First-principles data

* Y$_{4}$AgIn$_{3}$ (P4/mmm): r²SCAN absorption of a small sphere in water (400 to 700 nm) 17 μm²/μm³, absorption of a small sphere in water (700 to 1350 nm) 4.7 μm²/μm³
* MnRhZn2 (Fm-3m): r²SCAN wavelength (dip in reflectance) 600 nm, reflectance (dip in reflectance) 55 %
* Na$_{2}$AmF$_{6}$ (P-1): HSE computed band gap 3.23 eV
* MnIn2O5 (Pnma): r2SCAN+U formation energy -1.88 eV/atom
* TbMn$_{2}$ (Cmcm): r²SCAN (remark: metallic, and in good metals electrons carry most of the heat) bulk over shear modulus 1.34, longitudinal sound speed 3.76 km/s, transverse sound speed 2.30 km/s, mean sound speed 2.54 km/s, Debye temperature 280 K, minimum lattice thermal conductivity 0.64 W/(m K)
* Cu$_{2}$MnSnSe$_{3}$S (Cm): r²SCAN sizes of spin moments (with spin-orbit coupling, Mn) 4.17 μB
* Y$_{6}$AuZn$_{5}$ (Cmmm): r²SCAN states at the Fermi level 0.76 per eV per atom
* C$_{20}$H$_{24}$ (R-3): HSE computed least direct gap 5.40 eV, computed band gap with spin-orbit coupling 5.38 eV
* orthorhombic-I zirconium oxide (Pbca): r²SCAN volume 11.8 Å³/atom; vs experimental value: ZrO2 (P21/c): volume = 11.74 Å³/atom (diffraction)
* Sr$_{3}$Ir$_{2}$In$_{2}$ (Pbcm): r²SCAN formation energy -0.44 eV/atom
* ScAlSe3 (Pnma): r2SCAN+rVV10 mean electron effective mass 1.80 m_e
* RaHf(AsO$_{4}$)$_{2}$ (C2/m): r²SCAN electron density of states mass 0.47 m_e, effective density of conduction states at 300 K 8.1e+18 per cm³, distance to the next conduction band 0.88 eV, hole mass 3.4 m_e, hole density of states mass 6.9 m_e, effective density of valence states at 300 K 4.5e+20 per cm³